Relaxed structures from a DFT study of Mn on Sr's site in SrBi2Ta2O9 (Cmc21)

They can include metastable forms and reference structures, such as a clean host or a free molecule. Learned potentials proposed many of the starting structures, and made any amorphous part.

A periodic cell (Bi16MnO72Sr7Ta16, net moment 5 μB), relaxed in HSE06:
112
Lattice="0 0 -11.1166 0 11.1055 -5.5583 12.5713 -2.7764 0" pbc="T T T"
O 1.622 8.4 -15.454
O 10.315 8.352 -15.483
O 6.245 8.483 -15.123
O 8.647 4.564 -14.168
O 3.886 7.344 -14.167
O 12.556 3.919 -14.101
Ta 10.479 4.186 -14.035
Sr 12.55 6.935 -14.003
Ta 2.053 6.962 -14.035
Bi 4.981 3.963 -13.464
Bi 7.508 6.752 -13.482
Bi 5.015 9.542 -13.473
O 2.095 5.447 -12.792
O 10.447 2.728 -12.729
O 10.865 5.524 -12.677
O 1.673 8.267 -12.653
O 10.487 8.301 -12.738
O 1.56 2.65 -12.598
O 6.225 8.18 -12.355
O 6.238 2.641 -12.342
O 6.289 5.41 -12.343
O 8.676 0.972 -11.351
O 12.56 1.713 -11.351
O 3.853 3.734 -11.391
O 8.63 6.573 -11.379
O 3.905 9.345 -11.37
Ta 10.51 1.365 -11.257
Ta 2.017 4.152 -11.258
O 12.558 7.171 -11.32
Sr 12.547 4.19 -11.237
Ta 10.461 6.947 -11.245
Ta 2.068 9.723 -11.237
Mn 0.07 1.323 -10.832
Bi 7.525 -1.178 -10.703
Bi 5.011 1.592 -10.711
Bi 7.509 4.373 -10.703
Bi 5.016 7.159 -10.698
O 11.006 -0.069 -9.976
O 2.18 0.103 -10.002
O 2.09 5.584 -9.955
O 10.436 8.376 -9.97
O 1.575 2.772 -9.909
O 10.47 2.759 -9.901
O 10.855 5.574 -9.901
O 1.683 8.374 -9.878
O 6.294 0.159 -9.575
O 6.226 2.946 -9.58
O 6.299 5.718 -9.576
O 6.239 8.495 -9.571
O 12.561 -1.707 -8.648
O 8.658 -0.921 -8.595
O 3.899 1.824 -8.571
O 12.561 3.929 -8.579
O 8.652 4.566 -8.555
Ta 10.469 -1.372 -8.489
Ta 2.085 1.403 -8.466
Sr 12.555 1.425 -8.467
Ta 10.484 4.191 -8.456
Ta 2.05 6.965 -8.454
Sr 12.548 6.969 -8.465
O 3.885 7.356 -8.546
Bi 7.513 1.216 -7.918
Bi 5.005 3.993 -7.913
Bi 7.533 6.759 -7.912
Bi 5.007 9.531 -7.915
O 2.07 -0.08 -7.227
O 10.488 2.756 -7.15
O 2.062 5.487 -7.198
O 10.378 8.239 -7.227
O 10.902 -0.017 -7.148
O 1.638 2.719 -7.108
O 10.945 5.541 -7.098
O 1.594 8.291 -7.074
O 6.298 -0.134 -6.795
O 6.221 2.645 -6.783
O 6.294 5.423 -6.793
O 6.249 8.205 -6.789
O 8.644 1.004 -5.823
O 12.558 1.623 -5.772
O 3.887 3.771 -5.815
O 8.647 6.532 -5.82
O 3.89 9.334 -5.806
Sr 12.544 -1.408 -5.671
Ta 10.481 1.37 -5.691
Sr 12.546 4.12 -5.676
Ta 2.049 4.152 -5.681
Ta 10.464 6.968 -5.692
O 12.548 7.508 -5.711
Ta 2.067 9.743 -5.699
Bi 7.542 -1.17 -5.116
Bi 4.995 1.599 -5.123
Bi 7.513 4.358 -5.143
Bi 5.017 7.145 -5.137
O 10.872 0.024 -4.353
O 2.093 0.086 -4.45
O 10.473 2.809 -4.385
O 2.07 5.631 -4.436
O 10.917 5.591 -4.356
O 1.66 2.836 -4.304
O 6.305 0.169 -4.005
O 6.228 2.928 -4.003
O 6.292 5.706 -4.021
O 12.543 -1.665 -3.081
O 8.656 -0.961 -3.037
O 3.859 1.823 -3.001
Ta 10.5 -1.372 -2.879
Ta 2.021 1.4 -2.873
Sr 12.543 1.401 -2.901
Bi 7.535 1.201 -2.36
O 2.135 -0.145 -1.723
O 10.912 -0.036 -1.565
O 6.301 -0.127 -1.23

A periodic cell (Bi16MnO72Sr7Ta16, charge +5, net moment 2 μB), relaxed in HSE06 with forces of up to 0.18 eV/Å left:
112
Lattice="0 0 -11.1166 0 11.1055 -5.5583 12.5713 -2.7764 0" pbc="T T T"
O 10.599 8.279 -15.459
O 1.6 8.4 -15.478
O 6.294 8.371 -15.115
O 8.673 4.51 -14.241
O 3.899 7.363 -14.161
Ta 10.516 4.198 -14.079
O 0.003 6.718 -14.06
Ta 2.076 6.989 -14.073
Sr 12.563 6.941 -13.937
Bi 5.042 9.451 -13.55
Bi 5.031 3.869 -13.522
Bi 7.521 6.711 -13.5
O 10.462 2.71 -12.706
O 2.107 5.494 -12.71
O 10.836 5.518 -12.66
O 1.714 8.308 -12.655
O 10.42 8.313 -12.693
O 1.432 2.688 -12.515
O 6.295 5.373 -12.374
O 6.298 2.627 -12.3
O 6.285 8.172 -12.338
O 8.648 0.942 -11.329
Mn 0 2.465 -11.262
O 3.925 3.722 -11.337
O -0.001 4.34 -11.304
Ta 2.188 4.257 -11.251
O 8.618 6.552 -11.345
O 12.564 7.182 -11.299
O 3.947 9.315 -11.32
O 0 0.634 -11.226
Ta 10.387 1.477 -11.25
Sr 12.57 4.213 -11.228
Ta 10.445 6.903 -11.233
Ta 2.122 9.685 -11.236
Bi 7.518 -1.287 -10.75
Bi 5.074 1.5 -10.794
Bi 7.468 4.325 -10.784
Bi 4.973 7.112 -10.749
O 11.162 -0.047 -10.014
O 1.405 2.736 -10.015
O 2.053 -0.021 -9.883
O 10.476 2.757 -9.862
O 2.099 5.541 -9.871
O 10.843 5.559 -9.876
O 1.7 8.347 -9.884
O 10.417 8.338 -9.872
O 6.313 0.074 -9.581
O 6.23 5.637 -9.615
O 6.289 8.385 -9.589
O 6.24 2.871 -9.545
O 8.757 -0.942 -8.715
O 3.801 2.003 -8.658
O 3.899 7.337 -8.592
Ta 10.557 -1.419 -8.463
O 8.657 4.532 -8.504
O 0.009 6.772 -8.525
Sr 12.569 6.944 -8.549
O 0.013 1.109 -8.361
Ta 1.989 1.377 -8.445
Sr 12.561 1.482 -8.4
Ta 10.468 4.208 -8.402
Ta 2.071 6.997 -8.403
Bi 7.412 6.676 -8.079
Bi 7.59 1.097 -7.985
Bi 5.095 9.484 -8.031
Bi 5.037 3.773 -7.893
O 2.175 0.001 -7.126
O 10.873 0.006 -7.143
O 1.665 2.784 -7.132
O 10.54 2.768 -7.097
O 2.045 5.566 -7.106
O 10.6 8.221 -7.095
O 10.923 5.587 -7.032
O 1.666 8.374 -7.032
O 6.233 5.316 -6.852
O 6.366 -0.228 -6.799
O 6.228 2.462 -6.777
O 6.234 8.127 -6.83
O 3.93 3.76 -5.975
O 8.645 0.973 -5.789
Ta 10.459 1.332 -5.676
Sr -0.001 1.383 -5.671
Ta 2.061 4.133 -5.684
O 0.041 4.332 -5.697
O 8.504 6.604 -5.666
Sr 0.002 6.853 -5.699
Ta 10.265 6.903 -5.674
O 4.07 9.425 -5.667
Ta 2.308 9.703 -5.657
Bi 7.546 -1.303 -5.264
Bi 5.07 1.413 -5.171
Bi 5.08 7.015 -5.179
Bi 7.509 4.221 -5.106
O 10.529 2.795 -4.363
O 2.109 5.593 -4.365
O 10.968 5.607 -4.366
O 2.148 0.014 -4.314
O 10.851 0.019 -4.277
O 1.811 2.814 -4.263
O 6.345 0.012 -4.034
O 6.24 2.795 -4.013
O 6.274 5.585 -4.034
O 0.01 1.141 -3.098
Sr 0.008 4.203 -2.986
Ta 10.551 -1.437 -2.888
Ta 2.046 1.334 -2.882
O 8.757 -0.946 -2.787
O 3.86 1.75 -2.776
Bi 7.588 1.074 -2.419
O 1.966 -0.104 -1.528
O 11.149 -0.087 -1.399
O 6.307 -0.16 -1.256

A periodic cell (Bi16MnO72Sr7Ta16, charge +3, net moment 4 μB), relaxed in HSE06 with forces of up to 0.11 eV/Å left:
112
Lattice="0 0 -11.1166 0 11.1055 -5.5583 12.5713 -2.7764 0" pbc="T T T"
O 10.321 8.229 -15.356
O 6.324 8.388 -15.112
O 8.688 4.544 -14.209
O 3.907 7.334 -14.16
Ta 10.516 4.208 -14.08
O 0.008 6.71 -14.051
Ta 2.079 6.991 -14.085
Sr 0.01 9.723 -13.969
Bi 5.049 3.921 -13.534
Bi 7.553 6.698 -13.485
Bi 5.066 9.473 -13.522
O 10.48 2.716 -12.692
O 2.103 5.481 -12.701
O 10.863 5.528 -12.668
O 1.708 8.292 -12.663
O 10.414 8.332 -12.64
O 1.447 2.648 -12.532
O 6.287 2.631 -12.354
O 6.309 5.382 -12.343
O 6.291 8.169 -12.337
O 12.558 -2.284 -11.272
Mn 12.569 -0.396 -11.269
O 8.666 0.949 -11.337
O 3.905 3.705 -11.33
Ta 2.161 4.238 -11.257
O 0.001 4.314 -11.305
O 8.636 6.525 -11.344
O 12.569 7.161 -11.295
O 3.943 9.305 -11.344
Ta 10.415 1.469 -11.243
Ta 10.457 6.91 -11.233
Sr 0.001 6.979 -11.24
Ta 2.115 9.686 -11.242
Bi 7.555 -1.238 -10.708
Bi 5.046 1.533 -10.735
Bi 7.496 4.313 -10.743
Bi 5.022 7.139 -10.748
O 11.146 -0.095 -10.024
O 1.405 2.675 -10.029
O 2.064 -0.071 -9.89
O 10.482 2.734 -9.85
O 2.089 5.511 -9.863
O 10.867 5.536 -9.88
O 1.703 8.325 -9.886
O 10.438 8.307 -9.853
O 6.31 0.095 -9.563
O 6.245 2.882 -9.573
O 6.276 5.662 -9.587
O 6.292 8.433 -9.58
O 8.746 -0.863 -8.686
O 3.808 1.834 -8.719
O 3.901 7.321 -8.567
Ta 10.536 -1.424 -8.464
Ta 2.009 1.351 -8.478
O 8.666 4.532 -8.512
O 0.008 6.735 -8.515
Sr 0 9.714 -8.534
O 12.547 -1.686 -8.358
Sr 12.564 1.446 -8.399
Ta 10.49 4.221 -8.386
Ta 2.08 6.985 -8.399
Bi 7.55 1.177 -7.959
Bi 7.467 6.702 -8.029
Bi 5.113 9.525 -8.012
Bi 4.975 3.921 -7.947
O 1.707 2.77 -7.153
O 2.138 -0.038 -7.145
O 10.855 0.009 -7.132
O 10.521 2.779 -7.087
O 2.078 5.547 -7.1
O 10.468 8.218 -7.096
O 10.939 5.596 -7.038
O 1.638 8.364 -7.039
O 6.359 -0.195 -6.801
O 6.185 2.57 -6.794
O 6.276 5.376 -6.803
O 6.261 8.149 -6.829
O 8.636 1.004 -5.767
O 3.923 3.725 -5.779
Sr 12.568 -1.402 -5.688
Ta 10.477 1.333 -5.673
Ta 2.085 4.108 -5.669
O 0.01 4.336 -5.732
O 8.514 6.539 -5.708
Sr 0.005 6.846 -5.693
O 4.072 9.374 -5.656
Ta 2.319 9.716 -5.686
Ta 10.256 6.942 -5.648
Bi 7.56 -1.197 -5.21
Bi 4.978 1.552 -5.168
Bi 7.488 4.254 -5.195
Bi 5.111 7.042 -5.177
O 2.136 0.014 -4.356
O 2.069 5.568 -4.352
O 10.993 5.609 -4.377
O 1.62 8.371 -4.378
O 10.865 0.003 -4.284
O 1.705 2.786 -4.29
O 10.534 2.79 -4.345
O 6.305 0.075 -4.01
O 6.241 2.845 -4.022
O 6.294 5.595 -4.012
O 0.014 1.08 -3.094
Sr 0.006 4.199 -2.986
Ta 10.539 -1.447 -2.877
O 8.745 -0.949 -2.885
Ta 2.042 1.325 -2.884
O 3.848 1.827 -2.946
Bi 7.547 1.146 -2.424
O 2.221 -0.151 -1.625
O 11.145 -0.126 -1.409
O 6.34 -0.166 -1.261

A periodic cell (Bi16MnO72Sr7Ta16, charge +3, net moment 2 μB), relaxed in HSE06 with forces of up to 0.17 eV/Å left:
112
Lattice="0 0 -11.1166 0 11.1055 -5.5583 12.5713 -2.7764 0" pbc="T T T"
O 10.339 8.231 -15.371
O 6.33 8.385 -15.112
O 8.691 4.542 -14.213
O 3.907 7.335 -14.157
Ta 10.518 4.206 -14.083
O 0.009 6.712 -14.052
Ta 2.081 6.989 -14.086
Sr 0.015 9.717 -13.955
Bi 5.046 3.923 -13.535
Bi 7.549 6.699 -13.486
Bi 5.069 9.473 -13.532
O 10.48 2.717 -12.699
O 2.105 5.476 -12.709
O 10.862 5.527 -12.666
O 1.709 8.288 -12.658
O 10.406 8.329 -12.646
O 1.448 2.645 -12.534
O 6.288 2.638 -12.351
O 6.302 5.386 -12.344
O 6.293 8.171 -12.339
O 12.56 -2.149 -11.267
Mn 12.568 -0.406 -11.268
O 8.677 0.945 -11.334
O 3.894 3.699 -11.325
Ta 2.148 4.24 -11.257
O 0.002 4.332 -11.309
O 8.633 6.526 -11.345
O 12.569 7.162 -11.295
O 3.945 9.3 -11.341
Ta 10.429 1.47 -11.245
Ta 10.455 6.906 -11.235
Sr 0.002 6.977 -11.237
Ta 2.118 9.683 -11.241
Bi 7.557 -1.232 -10.711
Bi 5.045 1.535 -10.74
Bi 7.486 4.307 -10.75
Bi 5.022 7.139 -10.749
O 11.147 -0.094 -10.019
O 1.404 2.687 -10.016
O 2.039 -0.073 -9.897
O 10.488 2.739 -9.853
O 2.084 5.521 -9.867
O 10.863 5.539 -9.877
O 1.703 8.331 -9.881
O 10.435 8.309 -9.855
O 6.311 0.095 -9.567
O 6.244 2.877 -9.574
O 6.268 5.652 -9.589
O 6.298 8.421 -9.581
O 8.749 -0.861 -8.69
O 3.805 1.83 -8.721
O 3.899 7.321 -8.568
Ta 10.54 -1.427 -8.468
Ta 2.008 1.35 -8.48
O 8.665 4.53 -8.508
O 0.008 6.738 -8.511
Sr 12.568 6.93 -8.541
O 12.544 -1.689 -8.353
Sr 12.565 1.448 -8.402
Ta 10.487 4.216 -8.386
Ta 2.081 6.981 -8.399
Bi 7.545 1.175 -7.967
Bi 7.453 6.703 -8.041
Bi 5.131 9.528 -8.024
Bi 4.98 3.92 -7.948
O 1.708 2.767 -7.151
O 2.139 -0.042 -7.148
O 10.855 0.007 -7.131
O 10.517 2.772 -7.089
O 2.084 5.543 -7.102
O 10.486 8.215 -7.089
O 10.938 5.589 -7.035
O 1.641 8.36 -7.033
O 6.361 -0.197 -6.807
O 6.184 2.569 -6.794
O 6.274 5.376 -6.802
O 6.265 8.151 -6.83
O 8.638 0.994 -5.76
O 3.921 3.713 -5.771
Sr 12.569 -1.405 -5.686
Ta 10.478 1.328 -5.674
Ta 2.083 4.104 -5.668
O 0.011 4.335 -5.733
O 8.503 6.534 -5.701
Sr 0.006 6.841 -5.693
Ta 10.244 6.929 -5.651
Ta 2.33 9.704 -5.681
O 4.083 9.378 -5.641
Bi 7.556 -1.193 -5.215
Bi 4.975 1.558 -5.167
Bi 7.48 4.247 -5.193
Bi 5.125 7.038 -5.185
O 2.142 0.016 -4.357
O 10.536 2.794 -4.351
O 2.072 5.569 -4.357
O 10.998 5.61 -4.375
O 1.619 8.369 -4.374
O 10.869 0.004 -4.28
O 1.703 2.788 -4.286
O 6.305 0.067 -4.005
O 6.239 2.838 -4.016
O 6.289 5.587 -4.011
O 0.017 1.075 -3.094
Sr 0.007 4.203 -2.978
Ta 10.54 -1.447 -2.878
O 8.751 -0.948 -2.876
Ta 2.037 1.323 -2.881
O 3.844 1.826 -2.944
Bi 7.546 1.147 -2.425
O 2.203 -0.153 -1.613
O 11.147 -0.119 -1.416
O 6.339 -0.159 -1.259

A periodic cell (Bi16MnO72Sr7Ta16, charge +2, net moment 3 μB), relaxed in DD-RSH-CAM with forces of up to 0.19 eV/Å left:
112
Lattice="0 0 -11.1166 0 11.1055 -5.5583 12.5713 -2.7764 0" pbc="T T T"
O 1.675 8.325 -15.433
O 10.472 8.307 -15.436
O 6.229 8.49 -15.105
Ta 10.509 4.219 -14.07
O 8.683 4.544 -14.136
Ta 2.071 6.995 -14.067
O 3.901 7.308 -14.116
O 0.003 6.706 -14.023
Sr 0.004 9.718 -14.027
Bi 5.094 3.971 -13.513
Bi 7.56 6.743 -13.411
Bi 5.036 9.495 -13.419
O 10.478 2.683 -12.708
O 2.081 5.459 -12.709
O 10.879 5.523 -12.651
O 1.7 8.302 -12.653
O 10.463 8.324 -12.698
O 1.418 2.695 -12.527
O 6.226 2.602 -12.377
O 6.37 5.377 -12.345
O 6.26 8.165 -12.321
O 8.677 6.573 -11.359
O 3.904 9.348 -11.36
Mn 12.566 -0.24 -11.277
O 8.603 0.978 -11.304
Ta 10.334 1.471 -11.262
O 12.566 1.581 -11.337
O 3.963 3.763 -11.312
Ta 2.231 4.246 -11.265
O 0.004 9.954 -11.327
Ta 10.497 6.92 -11.235
Sr 0.006 7.017 -11.24
Ta 2.087 9.698 -11.235
Bi 5.057 1.567 -10.674
Bi 7.52 -1.217 -10.648
Bi 7.522 4.37 -10.649
Bi 5.049 7.154 -10.62
O 11.168 -0.02 -10.046
O 1.395 2.756 -10.048
O 2.094 -0.022 -9.875
O 10.489 2.751 -9.911
O 2.078 5.524 -9.912
O 10.886 5.575 -9.892
O 1.696 8.353 -9.891
O 10.477 8.37 -9.916
O 6.231 2.946 -9.569
O 6.348 5.732 -9.554
O 6.227 8.523 -9.552
O 6.33 0.155 -9.548
O 8.786 -0.882 -8.713
O 3.775 1.908 -8.723
O 8.689 4.54 -8.573
O 0.006 6.712 -8.601
O 3.89 7.295 -8.583
Ta 10.567 -1.415 -8.462
Ta 2.004 1.365 -8.464
O 12.568 -1.658 -8.442
Sr 12.569 1.46 -8.38
Ta 10.509 4.208 -8.416
Ta 2.06 6.979 -8.417
Sr 0.005 9.725 -8.443
Bi 7.548 1.182 -7.884
Bi 5.025 3.965 -7.897
Bi 7.564 6.729 -7.838
Bi 4.989 9.495 -7.818
O 10.48 8.242 -7.181
O 2.115 -0.002 -7.14
O 10.895 0 -7.137
O 1.67 2.776 -7.136
O 10.542 2.753 -7.143
O 2.041 5.524 -7.141
O 10.919 5.511 -7.104
O 1.666 8.286 -7.104
O 6.382 -0.215 -6.788
O 6.151 2.533 -6.814
O 6.369 5.346 -6.785
O 6.214 8.124 -6.765
O 8.675 1.025 -5.815
O 3.894 3.768 -5.804
O 8.721 6.497 -5.805
O 3.855 9.297 -5.808
Sr -0.001 1.386 -5.686
Ta 10.495 1.363 -5.683
Ta 2.068 4.137 -5.681
O 0.003 4.382 -5.741
Sr 0.002 6.925 -5.677
Ta 10.552 6.989 -5.685
Ta 2.029 9.767 -5.682
O 0 9.871 -5.742
Bi 7.516 -1.199 -5.102
Bi 5.005 1.623 -5.129
Bi 7.589 4.416 -5.114
Bi 5.03 7.133 -5.079
O 2.098 0.044 -4.357
O 10.534 2.798 -4.353
O 2.048 5.574 -4.354
O 10.888 0.032 -4.31
O 1.673 2.808 -4.31
O 10.906 5.55 -4.318
O 6.339 0.198 -4.033
O 6.222 2.946 -4.023
O 6.359 5.713 -4.005
O 12.569 -1.649 -3.064
Sr 12.568 1.455 -3.022
Ta 10.547 -1.424 -2.913
O 8.762 -0.926 -2.922
Ta 2.02 1.355 -2.911
O 3.797 1.874 -2.925
Bi 7.472 1.165 -2.399
O 2.089 -0.084 -1.623
O 11.142 -0.081 -1.411
O 6.319 -0.187 -1.241

A periodic cell (Bi16MnO72Sr7Ta16, charge +1, net moment 4 μB), relaxed in DD-RSH-CAM:
112
Lattice="0 0 -11.1166 0 11.1055 -5.5583 12.5713 -2.7764 0" pbc="T T T"
O 1.667 8.333 -15.441
O 10.457 8.315 -15.447
O 6.232 8.514 -15.105
Ta 10.505 4.216 -14.064
O 8.679 4.553 -14.146
Ta 2.072 6.993 -14.063
O 3.9 7.327 -14.132
O 0.003 6.707 -14.042
Sr 0.003 9.715 -14.021
Bi 5.058 3.958 -13.461
Bi 7.542 6.737 -13.404
Bi 5.044 9.512 -13.411
O 10.461 2.685 -12.745
O 2.109 5.461 -12.746
O 10.878 5.515 -12.658
O 1.698 8.291 -12.657
O 10.465 8.307 -12.713
O 1.424 2.641 -12.547
O 6.219 2.597 -12.35
O 6.351 5.37 -12.335
O 6.247 8.159 -12.325
O 8.715 0.929 -11.352
O 3.852 3.701 -11.363
O 8.673 6.564 -11.363
O 3.904 9.346 -11.362
Mn 12.569 -0.431 -11.268
Ta 10.461 1.482 -11.268
Ta 2.108 4.256 -11.269
O -0.001 4.481 -11.341
O 0.001 9.948 -11.327
Ta 10.494 6.93 -11.24
Sr 0.002 6.995 -11.237
Ta 2.083 9.708 -11.241
Bi 5.021 1.592 -10.653
Bi 7.55 -1.176 -10.636
Bi 7.526 4.385 -10.636
Bi 5.049 7.171 -10.614
O 11.155 -0.06 -10.022
O 1.412 2.717 -10.022
O 2.107 -0.014 -9.889
O 10.465 2.763 -9.908
O 2.111 5.538 -9.909
O 10.879 5.576 -9.891
O 1.699 8.353 -9.892
O 10.469 8.369 -9.935
O 6.352 0.191 -9.55
O 6.206 2.975 -9.569
O 6.349 5.748 -9.553
O 6.228 8.545 -9.554
O 8.772 -0.883 -8.682
O 3.796 1.894 -8.689
O 8.682 4.549 -8.564
O 0.005 6.708 -8.599
O 3.893 7.323 -8.571
Ta 10.563 -1.403 -8.474
Ta 2.009 1.375 -8.476
O 12.57 -1.68 -8.435
Sr 0 4.23 -8.415
Ta 10.507 4.206 -8.423
Ta 2.065 6.98 -8.422
Sr 0.002 9.714 -8.448
Bi 7.548 1.188 -7.864
Bi 5.012 3.969 -7.872
Bi 7.563 6.737 -7.829
Bi 5.001 9.507 -7.813
O 2.106 -0.021 -7.155
O 10.538 2.746 -7.153
O 2.047 5.518 -7.153
O 10.468 8.226 -7.2
O 10.903 -0.008 -7.135
O 1.668 2.767 -7.135
O 10.922 5.506 -7.101
O 1.656 8.281 -7.1
O 6.385 -0.206 -6.778
O 6.16 2.552 -6.799
O 6.36 5.357 -6.78
O 6.223 8.138 -6.766
O 8.685 1.018 -5.81
O 3.885 3.766 -5.801
O 0.003 4.388 -5.752
O 8.713 6.506 -5.812
O 3.861 9.305 -5.813
Sr -0.001 1.377 -5.691
Ta 10.51 1.364 -5.682
Ta 2.058 4.14 -5.68
Sr 0.002 6.922 -5.675
Ta 10.547 6.983 -5.683
Ta 2.029 9.76 -5.682
O -0.001 9.902 -5.749
Bi 7.539 -1.172 -5.074
Bi 5.013 1.627 -5.091
Bi 7.562 4.405 -5.094
Bi 5.029 7.157 -5.077
O 2.098 0.042 -4.377
O 10.534 2.808 -4.373
O 2.048 5.585 -4.373
O 10.899 0.035 -4.307
O 1.668 2.811 -4.305
O 10.911 5.557 -4.325
O 6.361 0.22 -4.011
O 6.21 2.969 -4.002
O 6.351 5.735 -4.002
O 12.568 -1.684 -3.096
O 8.753 -0.93 -2.957
Sr 12.569 1.452 -2.967
O 3.812 1.849 -2.958
Ta 10.55 -1.42 -2.902
Ta 2.017 1.358 -2.902
Bi 7.519 1.177 -2.342
O 2.095 -0.103 -1.643
O 11.141 -0.135 -1.43
O 6.343 -0.179 -1.23

A periodic cell (Bi16MnO72Sr7Ta16, net moment 5 μB), relaxed in DD-RSH-CAM:
112
Lattice="0 0 -11.1166 0 11.1055 -5.5583 12.5713 -2.7764 0" pbc="T T T"
O 10.363 8.338 -15.476
O 1.615 8.388 -15.473
O 6.209 8.527 -15.127
O 8.674 4.557 -14.186
O 3.859 7.337 -14.185
O 12.555 3.929 -14.112
Ta 10.497 4.184 -14.041
Sr 12.55 6.938 -14.019
Ta 2.034 6.962 -14.039
Bi 4.983 3.951 -13.411
Bi 7.512 6.738 -13.426
Bi 5.013 9.529 -13.418
O 2.063 5.476 -12.773
O 10.479 2.746 -12.723
O 10.874 5.533 -12.699
O 1.661 8.281 -12.677
O 10.515 8.319 -12.727
O 6.185 8.132 -12.358
O 6.2 2.59 -12.349
O 6.33 5.362 -12.347
O 8.699 0.976 -11.372
O 12.56 1.697 -11.36
O 3.832 3.741 -11.405
O 8.658 6.579 -11.395
O 3.878 9.348 -11.389
Ta 10.525 1.365 -11.265
Ta 2.003 4.153 -11.262
Sr 12.546 4.182 -11.253
Ta 10.482 6.944 -11.251
O 12.557 7.16 -11.332
Ta 2.048 9.719 -11.243
Mn 0.066 1.328 -10.855
Bi 5.008 1.603 -10.659
Bi 7.528 -1.168 -10.65
Bi 7.513 4.385 -10.649
Bi 5.013 7.171 -10.643
O 11.004 -0.071 -9.99
O 2.136 0.081 -9.987
O 10.47 8.354 -9.96
O 10.499 2.746 -9.902
O 1.568 2.762 -9.93
O 2.057 5.563 -9.944
O 10.865 5.564 -9.921
O 1.671 8.362 -9.9
O 6.331 0.203 -9.584
O 6.19 2.987 -9.589
O 6.337 5.763 -9.582
O 6.204 8.539 -9.575
O 12.559 -1.697 -8.655
O 8.684 -0.93 -8.615
O 3.87 1.82 -8.595
O 12.559 3.939 -8.592
O 8.678 4.558 -8.58
O 3.859 7.353 -8.572
Ta 10.489 -1.374 -8.492
Ta 2.063 1.402 -8.47
Sr 12.555 1.429 -8.479
Ta 10.502 4.189 -8.466
Ta 2.031 6.966 -8.462
Sr 12.548 6.972 -8.477
Bi 7.518 1.2 -7.867
Bi 5.005 3.976 -7.861
Bi 7.535 6.745 -7.856
Bi 5.005 9.52 -7.86
O 2.038 -0.054 -7.208
O 10.909 -0.01 -7.165
O 2.028 5.513 -7.185
O 10.412 8.267 -7.211
O 1.63 2.732 -7.13
O 10.519 2.772 -7.148
O 10.945 5.549 -7.12
O 1.59 8.303 -7.097
O 6.337 -0.182 -6.805
O 6.187 2.598 -6.79
O 6.33 5.378 -6.797
O 6.213 8.16 -6.794
O 8.671 1.007 -5.843
O 12.557 1.615 -5.784
O 3.861 3.775 -5.836
O 8.673 6.543 -5.834
O 3.862 9.338 -5.824
Sr 12.545 -1.411 -5.679
Ta 10.5 1.371 -5.698
Sr 12.545 4.122 -5.69
Ta 2.03 4.152 -5.687
Ta 10.487 6.967 -5.695
O 12.547 7.475 -5.72
Ta 2.045 9.742 -5.702
Bi 7.544 -1.157 -5.062
Bi 4.996 1.612 -5.07
Bi 7.519 4.373 -5.088
Bi 5.017 7.158 -5.081
O 10.878 0.016 -4.374
O 2.059 0.058 -4.434
O 10.506 2.793 -4.381
O 2.035 5.607 -4.421
O 10.923 5.582 -4.373
O 1.65 2.825 -4.331
O 6.342 0.215 -4.01
O 6.192 2.976 -4.011
O 6.33 5.749 -4.024
O 12.543 -1.652 -3.084
O 8.678 -0.97 -3.055
O 3.838 1.821 -3.029
Ta 10.516 -1.371 -2.886
Ta 2.008 1.402 -2.882
Sr 12.544 1.406 -2.917
Bi 7.54 1.188 -2.307
O 2.102 -0.111 -1.7
O 10.912 -0.019 -1.591
O 1.566 2.675 -1.515
O 6.339 -0.174 -1.235
